1. tetragonal RhGa3 (P42/mnm): r²SCAN+D4 lattice constant a 6.465 Å, lattice constant c 6.520 Å; vs experiment: a = 6.481, c = 6.527 Å (powder XRD)
2. C15 LaRh2 (Fd-3m): r²SCANh lattice constant a 7.629 Å; vs experiment: a = 7.646 Å (C15, X-ray diffraction)
3. Na2Ta4O11 (R-3c): revPBE lattice constant a 6.305 Å, lattice constant c 37.131 Å; vs experiment: a = 6.209, c = 36.609 Å (natrotantite)
4. trigonal LiSrAlF6 (P-31c): DFT (PBEsol) lattice constant a 5.079 Å, lattice constant c 10.239 Å; vs experiment: a = 5.07, c = 10.19 Å (single crystal)
5. orthorhombic CsPbBr3 (Pnma): r2SCAN meta-GGA lattice constant a 8.454 Å, lattice constant b 11.804 Å, lattice constant c 8.128 Å; vs experiment: a = 8.261 Å (powder XRD, on the paper's own axes)
6. cubic GdIn3 (Pm-3m): PBE0 lattice constant a 4.641 Å; vs experiment: a = 4.606 Å (powder, 297 K, X-ray diffraction)
7. Li4GeS4 (Pnma): r2SCAN meta-GGA lattice constant a 14.072 Å, lattice constant b 7.750 Å, lattice constant c 6.181 Å; vs experiment: a = 14.034, b = 7.755, c = 6.15 Å (diffraction, on the paper's own axes)
8. orthorhombic SrHfO3 (Pnma): rVV10 lattice constant a 5.861 Å, lattice constant b 8.244 Å, lattice constant c 5.821 Å; vs experiment: a = 4.069 Å (perovskite, on the paper's own axes)
9. CaSnO3 (Pnma): BLYP lattice constant a 5.800 Å, lattice constant b 8.076 Å, lattice constant c 5.627 Å; vs experiment: a = 3.93 Å (E2_1 (perovskite type), on the paper's own axes)
10. monoclinic AlBr3 (P21/c): r2SCAN meta-GGA lattice constant a 7.584 Å, lattice constant b 7.207 Å, lattice constant c 10.445 Å
11. monoclinic Na2ZnGe2S6 (Cc): vdW-DF-cx lattice constant a 7.256 Å, lattice constant b 12.347 Å, lattice constant c 11.423 Å, cell angle β 99.87 degrees
12. beta-SrCN2 (R-3m): PBE+D3 lattice constant a 3.964 Å, lattice constant c 15.148 Å; vs experiment: a = 3.973, c = 15.028 Å (293 K, diffraction)
13. W5Si3-type V5Si3: AM05 lattice constant a 9.302 Å, lattice constant c 4.669 Å; vs experiment: a = 9.43 Å (W5Si3 type)
14. tetragonal BaMn2Sb2 (I4/mmm): optB86b-vdW lattice constant a 4.331 Å, lattice constant c 13.971 Å; vs experiment: a = 4.418, c = 14.4 Å (powder, Guinier X-ray diffraction)
15. D023 HfAl3 (I4/mmm): revPBE lattice constant a 4.020 Å, lattice constant c 17.287 Å; vs experiment: a = 3.99, c = 17.15 Å (X-ray diffraction)
16. CsCl-type LaAg (Pm-3m): r²SCAN0 lattice constant a 3.833 Å; vs experiment: a = 3.814 Å (CsCl type, polycrystal, 298 K, X-ray diffraction)
17. Tl3AsS4 (Pnma): B3LYP (remark: it relaxed far from the starting structure) lattice constant a 9.776 Å, lattice constant b 11.602 Å, lattice constant c 9.553 Å; vs experiment: a = 8.894, b = 10.855, c = 9.079 Å (diffraction, on the paper's own axes)
18. β-Nb3Br8: revPBE (remark: it relaxed far from the starting structure) lattice constant a 7.239 Å, lattice constant c 53.132 Å; vs experiment: a = 7.08, c = 38.975 Å (β)
19. orthorhombic VOCl (Pmmn): DFT (PBEsol) lattice constant a 3.155 Å, lattice constant c 7.983 Å; vs experiment: a = 3.295 Å (powder X-ray Rietveld refinement, on the paper's own axes)
20. corundum-type Co4Nb2O9: revPBE lattice constant a 5.178 Å, lattice constant c 14.398 Å; vs experiment: a = 5.174, c = 14.146 Å (297 K, diffraction)
21. tetragonal Zr2Co (I4/mcm): HSE06+D3 lattice constant a 6.239 Å, lattice constant c 5.616 Å; vs experiment: a = 6.367, c = 5.513 Å (CuAl2 type)
22. zircon-type YVO4: rVV10 lattice constant a 7.180 Å, lattice constant c 6.354 Å; vs experiment: a = 7.12, c = 6.29 Å (zircon)
23. monoclinic KInS2 (C2/c): r2SCAN meta-GGA lattice constant a 11.077 Å, lattice constant c 15.061 Å, cell angle β 100.69 degrees
24. B19 TiPt (Pmma): r²SCAN+rVV10 lattice constant a 4.579 Å, lattice constant b 2.765 Å, lattice constant c 4.837 Å; vs experiment: a = 4.592, b = 2.761, c = 4.838 Å (powder, on the paper's own axes)
25. monoclinic Li2In2SiSe6 (Cc): rev-vdW-DF2 lattice constant a 12.722 Å, lattice constant b 7.367 Å, lattice constant c 12.678 Å, cell angle β 110.09 degrees; vs experiment: a = 12.621, b = 7.379, c = 12.58 Å (single crystal, 296 K, single-crystal diffraction, on the paper's own axes)
26. rocksalt ScN (Fm-3m): DFT (PBEsol) lattice constant a 4.466 Å; vs experiment: a = 4.51 Å (rock-salt)
27. marcasite-type FeSe2 (Pnnm): PBE+U lattice constant a 5.162 Å, lattice constant b 6.315 Å, lattice constant c 3.966 Å; vs experiment: a = 4.789, b = 5.777, c = 3.579 Å (148 K, diffraction, on the paper's own axes)
28. cubic Au2HfAl (Fm-3m): MS2 lattice constant a 6.527 Å; vs experiment: a = 6.55 Å (Cu2AlMn type, from two-phase alloy of this nominal composition, X-ray powder diffraction)
29. NaOsO3 (Pnma): AM05 lattice constant a 5.374 Å, lattice constant b 7.560 Å, lattice constant c 5.326 Å; vs experiment: a = 5.384, b = 7.58, c = 5.328 Å (synchrotron powder XRD, on the paper's own axes)
30. cubic GaMo4S8: LAK lattice constant a 9.941 Å; vs experiment: a = 9.74 Å (diffraction)
31. Na2Zn3(SeO3)4 (C2/c): HSEsol lattice constant a 12.191 Å, lattice constant b 6.642 Å, lattice constant c 14.530 Å, cell angle β 90.21 degrees
32. cubic EuTiO3 (Pm-3m): HSE06 hybrid DFT lattice constant a 3.895 Å; vs experiment: a = 3.908 Å (295 K, laboratory powder XRD)